Calculated properties

According to hybrid DFT (HSE06), ZrAg$_{2}$CuLiSe$_{4}$ (P-42m) (remark: doubtful: the cell and its end members may not have kept one structure) has an energy of mixing from LiAg3ZrSe4 and LiCu3ZrSe4 in the P-43m structure of -8.561 meV/atom.
According to SOGGA, the point defect Fe$_{Ti}$ in Cr3Si-type PtTi$_{3}$ (1 in 24) has a density of states within about 0.4 eV of the Fermi level of 1.105 states/eV per atom, a spin polarisation near the Fermi level of 0.18 %, a net spin moment of the cell of 0.453 μB and a largest spin moment on one atom of 1.020 μB.
According to DFT-PBEsol, Co$_{2}$RhMo (P3m1) has a net moment of 0.65 μB/atom.
According to DFT (r2SCAN), a (100)-oriented surface of B19 PtNb (6.9 Å film) has a mean distance to the nearest neighbour of 2.739 Å, a distance between the film's outermost nuclei of 4.542 Å and a shortest distance between two atoms of 2.738 Å.
At the DFT (r2SCAN) level, Mg substituting for Au in LaAuO3 (P21/m) (1 in 6) shows a lattice constant a of 3.924 Å, a lattice constant b of 6.575 Å, a lattice constant c of 6.254 Å, a mean distance from the doped site to its 4 nearest neighbours of 2.010 Å and a change in volume per atom of -0.691 %.
At the OFR2 level, MgGe$_{2}$O$_{5}$ (Pbam) shows a calculated band gap of 2.97 eV.
At the r²SCAN+D3(BJ) level, a freestanding sheet of Sn$_{3}$Se$_{2}$S$_{4}$ (P-1) (2 layers) (remark: doubtful) shows a mean electron mass of 0.36 m_e.
At the DFT (r2SCAN) level, the (10-10) surface of K2UF6 (P-62m) (11.3 Å film) shows a net moment of 0.22 μB/atom.
According to SevenNet-l3i5 (machine-learned potential), Ba3FeTa2O9 (P-3m1) has an elastic constant C44 of 29.55 GPa, a Poisson's ratio (Hill average) of 0.360, a longitudinal speed of sound in a polycrystal of 4.906 km/s, a transverse speed of sound in a polycrystal of 2.296 km/s and an elastic Debye temperature of 317.0 K.
According to EAM (force field), Cu$_{6}$Pt (R-3) has a shear modulus (Hill average) of 57.80 GPa, a Young's modulus (Hill average) of 153.1 GPa, an elastic constant C11 of 245.7 GPa, an elastic constant C12 of 105.8 GPa, an elastic constant C13 of 86.21 GPa and an elastic constant C33 of 260.5 GPa.
At the Stillinger-Weber (force field) level, Cd$_{5}$SeS$_{2}$Te$_{2}$ (Cm) shows a shear modulus (Hill average) of 27.94 GPa, a Young's modulus (Hill average) of 70.80 GPa, a highest zone-centre vibration of the computed cell of 357.0 cm⁻¹, an energy of mixing from Cd5S3Te2 and Cd5Se3Te2 in the Imm2 structure of 1.777 meV/atom, a Poisson's ratio (Hill average) of 0.267 and a longitudinal speed of sound in a polycrystal of 3.984 km/s.
At the r²SCAN+D3(BJ) level, Ga$_{4}$InAs$_{5}$ (Cm) shows a hole mass (harmonic mean over directions) of 0.098 m_e.
According to DFT-PBEsol, ZrCu$_{2}$Rb$_{2}$S$_{4}$ (C2/m) (remark: without LO-TO splitting) has a top optical phonon of 323 cm-1.
According to WC, a vanadium substitutional on niobium in Nb$_{2}$Cs$_{5}$S$_{4}$Cl$_{9}$ (Immm) (1 in 4) has a calculated widest gap near the Fermi level of 1.225 eV and a calculated gap between filled and empty levels of 1.225 eV.
According to TPSS, the point defect Pb$_{Ga}$ in Ga$_{2}$In$_{2}$PAs$_{3}$ (P-4m2) (1 in 8) (remark: doubtful: it includes the strain energy of another functional's geometry) has a substitution energy of 1.46 eV.
At the BEEF-vdW level, the point defect Sc$_{Nb}$ in W$_{5}$NbTa$_{2}$ (P-4m2) (1 in 4) (remark: doubtful: it includes the strain energy of another functional's geometry) shows a substitution energy of 1.13 eV.
According to MS-PBEl, a (100)-oriented surface of GaInZn$_{2}$Sr (Imm2) (8.7 Å film) (remark: doubtful: it includes the strain energy of another functional's geometry) has a surface energy of 0.82 J/m2.
According to hybrid DFT (HSE06), a (100)-oriented surface of famatinite-type Ga$_{3}$InN$_{4}$ (6.9 Å film) has a calculated smallest direct gap of 0.972 eV. Experiment gives In0.25Ga0.75N (alloy, wurtzite, P63mc) a band gap of 2.71 eV (film, spectroscopic ellipsometry).
According to r²SCAN+D3(BJ)-ATM, the point defect Mg$_{Al}^{×}$ in Al$_{3}$GaMg$_{2}$O$_{8}$ (R3m) (56-atom cell) (remark: doubtful: the cell isn't fully relaxed) has a net spin moment of the cell of 1 μB and a largest spin moment on one atom of 0.175 μB.
At the hybrid DFT (HSE06) level, Ag$_{2}$CuSn$_{3}$ (R-3c) shows an energy of formation of 0.08 eV/atom.
At the DFT-PBEsol level, a (001)-oriented film of AlCuV (about 8 Å thick, with Ag for the outermost Cu) shows a mean distance to the nearest neighbour of 2.585 Å, a height between the outermost atoms of 7.463 Å and a distance from a replaced site to the nearest atom of the rest of the film of 2.664 Å.
At the DFT-PBEsol level, a (11-20)-oriented surface of Ni$_{2}$PtCo$_{3}$ (P3m1) (3.8 Å film) shows a surface energy of 2.52 J/m2.
At the WC level, HgCdTe$_{2}$ (P3m1) shows a calculated gap between filled and empty levels of 0.141 eV.
According to optB88-vdW, AgAl5 (P3m1) has a density of states within about 0.4 eV of the Fermi level of 0.372 states/eV per atom.